DFT results

According to DFT-PBEsol, HfZr3O8 in Pmm2 has a theoretical smallest direct gap of 4.191 eV. At the MACE-MPA-0 (machine-learned potential) level, GeZrO4 in P21/c shows a bulk modulus of 184 GPa. In experiments on GeZrO4 (I41/a), the bulk modulus is 238 GPa. According to PBE+D3(BJ), CuInO2 in P4mm (at 4 GPa) (remark: doubtful) has a density of states within about 0.2 eV of the Fermi level of 0.278 states/eV per atom and a mean Fermi velocity of 6.002 10⁵ m/s. At the DFT-PBEsol level, LiAsO3 in R-3c (remark: doubtful) shows a hole mass (harmonic mean over directions) of 1.356 m_e. According to PBE+D3(BJ), Li4SnSiP4 in Amm2 has a formation energy of -0.18 eV per atom. According to LAK, MoP in P-6m2 (-1% biaxial strain in the (0001) plane) has a theoretical band gap of 0.00 eV. When unstrained MoP (P-6m2) is measured, the band gap is 0 eV (a metal, no gap). According to DFT-r2SCAN, a two-dimensional (2D) nanosheet of VSe2 (on the lattice of VS2) has a lowest optical phonon at the zone centre (negative if imaginary) of 146.4 cm⁻¹. At the optB88-vdW level, Ge2BiSbTe5 in R3m (at 3 GPa) shows a volume of 30.9 Å³ per atom. At the DFT-PBE level, CuIn2Al3O8 in Cm (+0.8% biaxial strain in the (001) plane) shows a density of states within about 0.4 eV of the Fermi level of 0.114 states/eV per atom, a spin polarisation near the Fermi level of -23.17 %, a largest spin moment on one atom of 0.095 μB, an energy relative to the unstrained cell of 0.976 meV/atom and a mean in-plane stress, positive in tension of 1.914 GPa. At the PBE+U level, Ca6MnN5 in P63/mcm (no spin) (remark: doubtful: it includes the strain energy of another functional's geometry) shows an energy relative to the ferromagnetic start of 1634 meV per Mn atom. At the PBE+U level, CaLaCr2O6 in Pc shows a volume of 11.6 Å³ per atom. At the DFT (LDA) level, Au3Cu3Sn5Bi in P3m1 (remark: doubtful: it includes the strain energy of another functional's geometry) shows a formation energy of -0.12 eV per atom. At the MACE-MPA-0 (machine-learned potential) level, LaSi2NbO8 in I-4m2 shows a shear modulus (Hill average) of 54.69 GPa, a Young's modulus (Hill average) of 147.5 GPa, an elastic constant C11 of 268.1 GPa, an elastic constant C12 of 46.67 GPa, an elastic constant C13 of 122.9 GPa and an elastic constant C33 of 417.4 GPa. At the DFT-PBEsol level, AuNi2 in I4/mmm shows a density of 13.80 g/cm³, a mean distance to the nearest neighbour of 2.474 Å, a lattice constant a of 2.972 Å, a lattice constant c of 8.567 Å and a mean distance from the Ni site to its 14 nearest neighbours of 2.700 Å. According to DFT-PBEsol, CrNbN2 in P4/mmm (spins alternating (100) planes) has a magnetic moment of 0.00 μB per atom. At the DFT-PBEsol level, HgZnSeTe in P3m1 (+1.5% biaxial strain in the (11-20) plane) shows a volume of 28.8 Å³ per atom.